r2SCAN meta-GGA gives As1 Ga2 In2 P3 (No. 160) (at p = 2 GPa) (remark: without LO-TO splitting) a highest optical phonon frequency at Γ of 485 1/cm.
WC gives hexagonal perovskite CsVCl$_{3}$ (remark: not the ground state) a net spin moment of 0.60 μB per atom.
GGA-PBEsol gives Br1 Cl1 F2 Rb1 Sc1 (No. 139) a bulk modulus of 43 GPa.
r2SCAN meta-GGA gives Cl2 I4 Rb2 Zr1 (No. 12) (+0.5% equibiaxial strain in (001)) (remark: without LO-TO splitting) a highest optical phonon frequency at Γ of 307 1/cm.
r2SCAN0 gives K2 Na2 Se1 Te1 (No. 99) a computed minimum vertical band gap of 3.757 eV.
r2SCAN+SOC predicts that Au5In (R32) has a volume of 17.9 Å³ per atom.
r2SCAN meta-GGA predicts that Cu2NiSiO4 (P2/m) (+0.8% uniaxial strain along [001]) has a softest optical mode frequency at q = 0 (negative if unstable) of 89.93 1/cm.
PET-OMat-S (machine-learned potential) gives Al3 Ir1 Ni1 Zn1 Zr3 (No. 174) (remark: doubtful: it relaxed to a cell whose proportions differ from the given one's by over 8%; without LO-TO splitting) a highest optical phonon frequency at Γ of 302 1/cm.
GGA-PBEsol gives Ag2 Al2 S1 Se3 (No. 5) an E$_{f}$ of -0.62 eV/atom.
GGA-PBEsol gives Hf1 O8 Si1 Zr2 (No. 111) an E$_{f}$ of -3.34 eV/atom.
GGA-PBEsol predicts that Y2Se3 (R-3c) (on the lattice of La2Se3) has a softest optical mode frequency at q = 0 (negative if unstable) of 71.19 1/cm, a ⟨ε$_{∞}$⟩ of 6.943, a static refractive index n(0) averaged over directions of 2.635 and a n$_{e}$ − n$_{o}$ of -0.007.
r2SCAN meta-GGA predicts that ordered HgS$_{0.75}$Se$_{0.25}$ (No. 8) has a volume of 26.9 Å³ per atom.
WC predicts that B2 Se1 Te1 Zr4 (No. 187) has a computed band gap E$_{g}$ of 0.00 eV.
rev-vdW-DF2 gives B11 TiAu (P4/nmm) (+1.6% uniaxial strain along [001]) a softest optical mode frequency at q = 0 (negative if unstable) of 102.7 1/cm.
r2SCAN+D3(BJ) gives HfSnSe2Te2 (P-3m1) a computed band gap E$_{g}$ of 0.00 eV.
When unstrained CoPt3 (L1_2 ordered, Pm-3m) is measured, the ordered moment is 1.64 μB (for Co, bulk, chemically ordered, polarized neutron scattering). r2SCAN meta-GGA predicts that CoPt3 (C2/m) (+3.6% biaxial strain in the (001) plane, other dimensions held) has a density of states N(E) averaged over approximately E$_{F}$ ± 0.2 eV of 0.906 states/eV per atom, a mean Fermi velocity ⟨v$_{F}$⟩ of 3.775 10⁵ m/s, a spin polarisation near the Fermi level of -38.96 %, a maximum local spin moment of 2.309 μB, a strain energy of 53.54 meV atom⁻¹ and a mean in-plane stress (negative in compression) of 15.03 GPa.
HSE06+D3 gives Hf1 S2 Se2 Zr1 (No. 8) a unit-cell parameter a of 13.90 Å, a unit-cell parameter b of 3.698 Å, a cell parameter along the c axis of 6.399 Å, a mass density of 5.586 g/cm³, a ⟨d$_{NN}$⟩ of 2.578 Å and a β (conventional cell) of 117.3 degrees.
GGA-PBEsol gives Cu2 Ru1 Sc3 (No. 123) a bulk modulus of 112 GPa.
HSE06 hybrid DFT gives Ag1 Bi1 Cd1 (No. 186) a volume of 25.7 Å³ per atom.
r2SCAN+rVV10 predicts that Al5 Cu4 Ru1 (No. 123) has a density of states N(E) averaged over approximately E$_{F}$ ± 0.2 eV of 0.185 states/eV per atom.
r2SCAN meta-GGA predicts that CuAu2InSb2 (P-4m2) (on the lattice of AgAu2InSb2) has a ⟨d$_{NN}$⟩ of 2.835 Å and a Cu-site bond length averaged over the 4 nearest neighbours of 2.796 Å.
DFT-LDA gives Cd3N2 (R-3c) a volume of 14.8 Å³ per atom.
r2SCAN meta-GGA predicts that B2 Cr1 V1 (No. 38) (at p = 2.5 GPa) has a computed band gap E$_{g}$ of 0.00 eV.
GGA-PBEsol predicts that O8 Pb1 Zr3 (No. 121) has a static k value of 70.3.
r2SCAN meta-GGA predicts that Pb1 S1 Se1 Sn1 (No. 25) (+1% equibiaxial strain in (100)) has a strain energy of 1.397 meV atom⁻¹ and a mean in-plane stress (negative in compression) of 0.808 GPa.
Measurements on unstrained CuO (monoclinic tenorite, C2/c) find a highest zone-centre phonon of 633.5 cm⁻¹ (powder, in situ Raman). GGA-PBEsol predicts that zincblende CuO (+1.2% [110] uniaxial strain) (remark: without LO-TO splitting) has a highest optical phonon frequency at Γ of 326 1/cm.
r2SCAN meta-GGA gives ordered PbSe$_{0.75}$Te$_{0.25}$ (No. 47) an E$_{f}$ of -0.62 eV/atom.
r2SCAN meta-GGA predicts that Ag3 Cu1 Ti2 (No. 187) (+1.5% biaxial (11$\bar{2}$0) strain at constant perpendicular cell length) has a softest optical mode frequency at q = 0 (negative if unstable) of 38.44 1/cm.
N12 gives Ca1 Se2 Sn1 Sr2 Te2 (No. 10) a ⟨ε$_{∞}$⟩ of 7.708 and a static refractive index n(0) averaged over directions of 2.776.
PBEsol+DMFT gives Co4 Er1 Mn1 (No. 216) a largest screened d-shell local moment in the paramagnetic phase of 3.756 μB and a maximum short-time (τ = 0) d-shell moment of 3.871 μB.
r2SCAN meta-GGA predicts that GaAl2As3 (Cmc21) (on the lattice of GaAl2P3) has a computed minimum vertical band gap of 1.919 eV.
GGA-PBEsol gives Mg3Hf3Ir3InGa2 (Imm2) (remark: doubtful) a ⟨ε$_{∞}$⟩ of 19.39 and a static refractive index n(0) averaged over directions of 4.404.